When Sr4ZnCdSn4O2S12 in P-4, tetragonal is calculated with DFT-PBEsol, the static dielectric constant is 9.9.

When Ta2FeCo2 in Immm is calculated with SevenNet-l3i5 (machine-learned potential) (remark: without LO-TO splitting), the maximum zone-center phonon frequency (no LO-TO splitting) is 346 1/cm.

We ran DFT (LDA) on Fr2AsOF5 in I4mm, tetragonal (-2.4% uniaxial deformation along [110], cell otherwise fixed) and found that its calculated minimum vertical band gap is 3.305 eV.

When LuSe5 in Cmcm, orthorhombic (keeping the ScSe5 lattice) is calculated with r2SCAN+D3(BJ), the average nearest-neighbor distance ⟨dNN⟩ is 2.542 angstrom and the average distance from the Lu site to its 8 nearest neighbors is 2.811 angstrom.

When montroydite (HgO) in Pnma, orthorhombic (biaxially strained by -2.4% in the (010) plane) is calculated with LMBJ (remark: doubtful: the result may have an error that comes from the set-up or the analysis), the harmonic average of the effective mass of holes over crystal directions is 2.610 m₀.

When Sr2WInO6 in Fm-3m, cubic is calculated with PET-OMat-S (machine-learned potential), the mean atomic volume is 14.1 Å^3/atom.

When Mg2CdSn3O6 in Cm, monoclinic (+4.5% shear, axes [100] and [010]) is calculated with r2SCAN+D3(BJ), the electron band mass is 0.29 m₀.

When In2AgSb in P4/mmm is calculated with DFT-r2SCAN, the N(E) within ~0.2 eV of EF is 0.425 states/eV per atom and the average Fermi velocity is 9.892 10⁵ m/s.

We ran PET-MAD-S 1.6 (machine-learned potential) on NaLaZr2O6 in R3, rhombohedral (under uniaxial strain of -0.75% in the [1-100] direction) and found that its strain energy Es is 0.423 meV per atom and its tension-positive uniaxial stress is -1.415 GPa.

When C7H5Br2NO2 in P-1, triclinic (under uniaxial strain of -1.5% in the [001] direction) is calculated with rVV10, the mean atomic volume is 11.9 Å^3/atom. In experiments on unstrained C7H5Br2NO2 (P-1), the volume is 12.35 Å³/atom (293 K, diffraction).

We ran DFT-r2SCAN on MgZrO3 in P4mm, tetragonal (remark: doubtful) and found that its harmonic average of the effective mass of holes over crystal directions is 1.579 m₀.

When Hf2WAl2Ga in C2/m, monoclinic (+2.25% shear, axes [001] and [010]) is calculated with r2SCAN+SOC, the N(E) within ~0.2 eV of EF is 0.550 states/eV per atom.

We ran r2SCAN+D3(BJ) on PbH3BrClF in Pnma, orthorhombic (keeping the SnH3BrClF lattice) and found that its calculated minimum vertical band gap is 2.988 eV.

We ran PET-OMat-S+D3(BJ) (machine-learned potential) on Ga2Te5 in I4/m, tetragonal (under uniaxial strain of +3% in the [100] direction) and found that its mean atomic volume is 31.0 Å^3/atom.

We ran DFT-PBEsol on Be2HgZn2Te5 in I-4m2 and found that its enthalpy of formation is -0.29 eV/atom.

We ran DFT-PBEsol on V3CAs in Cmcm, orthorhombic and found that its Debye temperature from elastic constants is 516.6 K.

When Ga4N3P in R3m, rhombohedral (at p = 2 GPa) is calculated with GFN1-xTB (tight binding), the mean atomic volume is 15.1 Å^3/atom.

When MoCoIrGe in F-43m, cubic is calculated with PET-OMat-S (machine-learned potential), the longitudinal wave velocity of the polycrystalline aggregate is 4.953 km/s, the polycrystalline transverse sound velocity is 2.102 km/s and the Debye temperature from elastic constants is 296.3 K.

We ran DSH on C16H6Cl2N4 in P2_1/c, monoclinic (at p = 6 GPa) and found that its calculated bandgap is 2.52 eV.

We ran SevenNet-0 (machine-learned potential) on Nb2Ru3IrCo2 in Pmm2, orthorhombic and found that its K0 is 231 GPa.

When InTlF6 in R-3, rhombohedral is calculated with DD-r2SCANH, the calculated minimum vertical band gap is 7.023 eV.

We ran optB88-vdW on InScBrI3 in P1, triclinic and found that its harmonic average of the effective mass of holes over crystal directions is 1.042 m₀.

When KNaMnCl6 in P312, trigonal is calculated with r2SCAN+rVV10, the calculated bandgap is 1.70 eV.

When W2TiMoS8 in P3m1, trigonal (biaxially strained by -1.6% in the (0001) plane) is calculated with r2SCAN+rVV10, the out-of-plane strain ε⊥ for the (0001) orientation is 0.693 %.